DFT results

Compound  Space group  System  Theory  Remark  Result  observed
HfZr2B6  P6/mmm  -  PBEsol  -  formation enthalpy -1.1 eV/atom  -
Cd₂Hg₂ZnS₅  R3m  -0.75% biaxial strain in the (0001) plane  PBEsol  -  strain energy Es 0.820 meV atom⁻¹; average in-plane stress (tensile positive) -0.737 GPa  -
HfTaGe  P4/nmm  -  PBEsol  -  average volume per atom 18 A^3/atom  -
Ba₂H₂BrI  P4mm  -  PBEsol+D3(BJ)  -  theoretical band-gap energy 2.8 eV  -
Zn3PI3  Pm  -  PBEsol  -  static dielectric constant 9  -
Sn2Zn3O5  R3m  -  PBEsol  -  softest optical mode frequency at q = 0 (negative if unstable) -33.13 cm-1  -
Cd₂Hg₄SeS₅  Cm  -  r2SCAN+D4  -  formation enthalpy -0.4 eV/atom  -
InSbS₃  Pmn2₁  on the lattice of BiSbS3  DSH  doubtful: a control may not isolate what it is meant to, or may not be quite as described  theoretical band-gap energy 1.4 eV  -
Sn₄Si₃Ge₃  Cm  -  AK13  doubtful  electron effective mass m* 0.05 mₑ  -
CoAsS₄  C2/m  -  r2SCAN+rVV10  -  formation enthalpy -0.4 eV/atom  -
Ca₂PI  P3̄m1  -  PET-OMat-S (machine-learned potential)  -  average volume per atom 31 A^3/atom  Ca2PI (R-3m): volume 29.75 Å³/atom (diffraction)
NaScBi₂O₆  R3  +1.5% biaxial strain in the (0001) plane  PBEsol  -  softest optical mode frequency at q = 0 (negative if unstable) 110.4 cm-1  -